Compound  Symmetry  Case  Theory  Remark  Result  experiment
o-HfO2  Pca21  (001) plane strained biaxially by +2%  PBE  -  longest distance from Hf to its first shell of neighbours 2.373 Å; strain normal to the (001) plane -0.969 %  -
Pt2ZrCo2  I4/mmm  -  MACE-MPA-0 (machine-learned potential)  -  volume 16 Å³/atom  -
AlMo3C2 MAX phase  -  (0001) plane strained biaxially by +1.2%  PET-OMAD-S (machine-learned potential)  -  energy relative to the unstrained cell 2.907 meV/atom; mean in-plane stress, positive in tension 3.162 GPa  -
ZnMg2O3  P-3m1  +1.6% axial strain in the [0001] direction  r2SCAN+D4  -  theoretical band gap 3.8 eV  -
hexagonal GeSb4Te7  -  (0001) plane strained biaxially by -0.5%  rev-vdW-DF2  -  volume 31 Å³/atom  -
high quartz (SiO2)  -  -  TPSS  -  theoretical band gap 5.9 eV  SiO2 (amorphous): band gap 8.9 eV (approximate)
Ga5InTe5Se  -  2D sheet, biaxially strained in plane by +2.25%  HSE06@PBE  doubtful  electron affinity 4.0 eV  -
Al2Ta  P6222  under 8 GPa  PBEsol  -  lattice constant a 4.875 Å; lattice constant c 6.829 Å; density 8.326 g/cm³; mean distance to the nearest neighbour 2.667 Å; shortest distance from Ta to its first shell of neighbours 2.667 Å; longest distance from Ta to its first shell of neighbours 2.833 Å  -
SnInNi  Amm2  -  PBE  doubtful  density of states within about 0.2 eV of the Fermi level 0.503 states/eV per atom  -
S  P3121  -  MACE-MPA-0 (machine-learned potential)  doubtful: it relaxed to a cell whose proportions differ from the given one's by over 8%  lowest optical phonon at the zone centre (negative if imaginary) 70.06 cm⁻¹  -
HfSeTe  P3m1  -  PBE+D3(BJ)  -  density of states within about 0.2 eV of the Fermi level 0.235 states/eV per atom  -
Al3As2Sb  P3m1  (11-20) plane strained biaxially by -3%  PET-OMat-S+D3(BJ) (machine-learned potential)  -  lowest optical phonon at the zone centre (negative if imaginary) 39.49 cm⁻¹  -
α-Ga2O3  R-3c  under 15 GPa  MACE-MPA-0+D3(BJ) (machine-learned potential)  -  volume 9 Å³/atom  Ga2O3 (C2/m) at ambient pressure: volume 10.44 Å³/atom (273 K, diffraction)
TiVTe4  -  sheet  PBE  -  work function 4.7 eV  -
Ag3Ca3PAs2  P-6  -  MACE-MPA-0 (machine-learned potential)  without LO-TO splitting  top optical phonon 225 cm-1  -
Ti3C2Ge MAX phase  -  (0001) plane strained biaxially by +1.6%, remaining dimensions unchanged  PBEsol  doubtful: the average over energy may be far from the value at the Fermi level itself, and can even change the other way  density of states within about 0.4 eV of the Fermi level 0.317 states/eV per atom  -
NiCo2Si6  C2/m  ordered Immm structure  PBE  -  density of states within about 0.4 eV of the Fermi level 0.232 states/eV per atom  -
ZrTiSe4  I-4m2  +4.5% biaxial strain in the (001) plane  LDA  -  lattice constant a 5.375 Å; lattice constant c 9.977 Å; density 5.242 g/cm³; mean distance to the nearest neighbour 2.537 Å; shortest distance from Zr to its first shell of neighbours 2.597 Å; longest distance from Zr to its first shell of neighbours 2.688 Å  -
cubic SrHfO3  Pm-3m  -  PBE  -  mean electron mass 0.48 m_e  -
V2Mo2S5Se3  P3m1  -  PBE+D3(BJ)  -  volume 18 Å³/atom  -
GaAl3O6  Cm  (010) plane strained biaxially by +4.5%  r²SCAN  -  theoretical band gap 4.1 eV  GaAl3O6 (alloy, R-3c): band gap 7.88 eV (film, XPS energy-loss onset)
SrAl2ZrO6  R32  -  PBE  -  density 5.186 g/cm³; mean distance to the nearest neighbour 1.976 Å; lattice constant a 5.311 Å; lattice constant c 12.93 Å; mean distance from the Sr site to its 12 nearest neighbours 2.681 Å  -
Ge2SiN4  I-42d  (100) plane strained biaxially by -2.25%, remaining dimensions unchanged  PBEsol  -  energy relative to the unstrained cell 16.68 meV/atom; mean in-plane stress, positive in tension -11.30 GPa  -
rock-salt AgBr  Fm-3m  (111) plane strained biaxially by -0.5%  r²SCAN  -  lowest optical phonon at the zone centre (negative if imaginary) 82.61 cm⁻¹  -